{"formula": "ordered CuBr0.5I0.5", "case": "free-standing 2D crystal", "xc": "HSEsol", "remark": "doubtful", "VBM depth below vacuum [eV]": 6.00}
{"formula": "Ir3NiCu2", "sg": "No. 99", "xc": "BEEF-vdW", "volume [Å3/atom]": 13.4}
{"formula": "C12H16NiO2S8", "sg": "No. 2", "case": "under 4 GPa", "xc": "OFR2", "effective mass of electrons [m0]": 1.70}
{"formula": "PtPdGeSi", "sg": "No. 99", "xc": "r2SCAN", "ΔEf [eV/atom]": -0.42}
{"formula": "ordered InSe0.5S0.5", "sg": "No. 187", "case": "(0001) in-plane biaxial strain of +2%, no out-of-plane cell relaxation", "xc": "r2SCAN+D4", "effective mass of electrons [m0]": 0.14}
{"formula": "HfTiMoPd", "sg": "No. 99", "xc": "PBEsol", "ΔEf [eV/atom]": -0.44}
{"formula": "C3H6N8O6", "sg": "No. 2", "case": "under 2 GPa", "xc": "PBEsol+D3(BJ)", "effective mass of electrons [m0]": 5.65}
{"formula": "MnAu5", "sg": "No. 59", "xc": "SevenNet-0 (machine-learned potential)", "remark": "without LO-TO splitting", "ω_max(Γ) [cm⁻¹]": 139}
{"formula": "Rh3AgCu2Al2", "sg": "No. 47", "xc": "r2SCAN+SOC", "calculated bandgap energy [eV]": 0.00}
{"formula": "Co2WGe2", "sg": "No. 139", "xc": "PET-OMat-S (machine-learned potential)", "elastic stiffness constant C44 [GPa]": 21.87, "νH": 0.413}
{"formula": "Mn2AgAl3", "sg": "No. 123", "case": "uniaxial [001] strain of -4.5%", "xc": "SCAN+rVV10", "mean density of states in a window of roughly ±0.2 eV centred on EF [states/eV per atom]": 0.485, "spin polarization P close to the Fermi level [%]": -8.32, "largest on-site spin moment [Bohr magnetons]": 2.628}
{"formula": "Co3RuNi4Si4", "sg": "No. 2", "xc": "MACE-MPA-0 (machine-learned potential)", "volume [Å3/atom]": 11.2}
{"formula": "ordered In0.25Ga0.75As0.75Sb0.25", "sg": "No. 156", "xc": "r2SCAN", "elastic stiffness constant C44 [GPa]": 29.40, "νH": 0.259, "HV (empirical estimate) [GPa]": 5.291, "isotropic aggregate VP [km/s]": 4.461, "polycrystalline shear wave velocity [km/s]": 2.545, "θD from elastic constants [K]": 285.2}
{"formula": "Ti5Al2C2N", "sg": "No. 166", "xc": "PBEsol", "calculated bandgap energy [eV]": 0.00}
{"formula": "Al5InP2As4", "sg": "No. 156", "case": "uniaxial [1-100] strain of -1%", "xc": "HSE06", "volume [Å3/atom]": 22.8}
{"formula": "C7H4Br2Se", "sg": "No. 11", "xc": "r2SCAN+D3(BJ)", "volume [Å3/atom]": 14.3}
{"formula": "Au", "case": "-1.5% biaxial strain parallel to (111)", "xc": "r2SCAN", "calculated bandgap energy [eV]": 0.00, "lab value": "unstrained Au (Fm-3m): band gap 0 eV (a metal, no gap)"}
{"formula": "AlGa2N3", "sg": "No. 164", "xc": "rev-vdW-DF2", "volume [Å3/atom]": 15.6}
{"formula": "ordered Ga0.25In0.75P0.5Sb0.5", "sg": "No. 38", "xc": "PET-OMAD-S (machine-learned potential)", "θD from elastic constants [K]": 229.1}
{"formula": "RePtS2Se2", "sg": "No. 6", "xc": "LDA", "mean density of states in a window of roughly ±0.2 eV centred on EF [states/eV per atom]": 0.574}
{"formula": "CuGaSnSe4", "sg": "No. 82", "case": "-1% biaxial strain parallel to (001)", "xc": "HSE06", "a [Å]": 5.599, "cell length c [Å]": 11.22, "mass density [g/cc]": 5.361, "nearest-neighbor distance averaged over all atoms [Å]": 2.445, "smallest first-neighbour distance of copper [Å]": 2.448, "maximum distance from Cu to its first-shell neighbors [Å]": 2.448, "lab value": "unstrained CuGaSnSe4 (tetragonal): density 5.49 g/cm³ (directly measured)"}
{"formula": "Ba2PbZr3O9", "sg": "C2", "case": "+2.4% biaxial strain in the (100) plane", "xc": "PET-OMat-S+D3(BJ) (machine-learned potential)", "volume [Å3/atom]": 15.3}
{"formula": "Fe3Al", "sg": "No. 139", "xc": "r2SCAN+SOC", "magnetic moment per atom [μ_B/atom]": 1.74, "lab value": "Fe3Al (Fm-3m): saturation moment per atom 1.3 μB"}
{"formula": "Nb3Cr5", "sg": "No. 65", "xc": "PET-OMat-S (machine-learned potential)", "lowest zone-center optical phonon frequency (negative if imaginary) [cm⁻¹]": 146.0}
{"formula": "gamma′-TiCo3", "case": "-3% biaxial strain parallel to (110)", "xc": "LDA", "magnetic moment per atom [μ_B/atom]": 0.00}
{"formula": "Sc6AsN5", "sg": "P31m", "case": "+1% biaxial strain in the (0001) plane, other dimensions held", "xc": "r2SCAN", "calculated bandgap energy [eV]": 2.14}
{"formula": "Lu3PBi2", "sg": "No. 164", "case": "-0.75% biaxial strain parallel to (0001)", "xc": "HSE06", "mean density of states in a window of roughly ±0.2 eV centred on EF [states/eV per atom]": 0.156}
{"formula": "Ta2CoIrSi2", "sg": "No. 115", "xc": "SevenNet-0 (machine-learned potential)", "elastic stiffness constant C44 [GPa]": 28.12, "νH": 0.427, "isotropic aggregate VP [km/s]": 4.598, "polycrystalline shear wave velocity [km/s]": 1.644, "θD from elastic constants [K]": 219.4}
{"formula": "Na4TeO5", "sg": "No. 79", "xc": "MACE-MPA-0 (machine-learned potential)", "volume [Å3/atom]": 13.8, "lab value": "Na4TeO5 (P-1): volume 11.88 Å³/atom (diffraction)"}
{"formula": "CdGaSiN3", "sg": "Cc", "xc": "DD-r2SCANH", "calculated minimum vertical band gap [eV]": 4.000, "median of the optical transition energies [eV]": 9.687}
{"formula": "Ag12Al5Zn", "sg": "P-62m", "xc": "MACE-MPA-0 (machine-learned potential)", "lowest zone-center optical phonon frequency (negative if imaginary) [cm⁻¹]": 61.88}
{"formula": "NiPtBi3", "sg": "No. 11", "case": "uniaxial [001] strain of +1.5%", "xc": "r2SCAN+rVV10", "calculated bandgap energy [eV]": 0.00}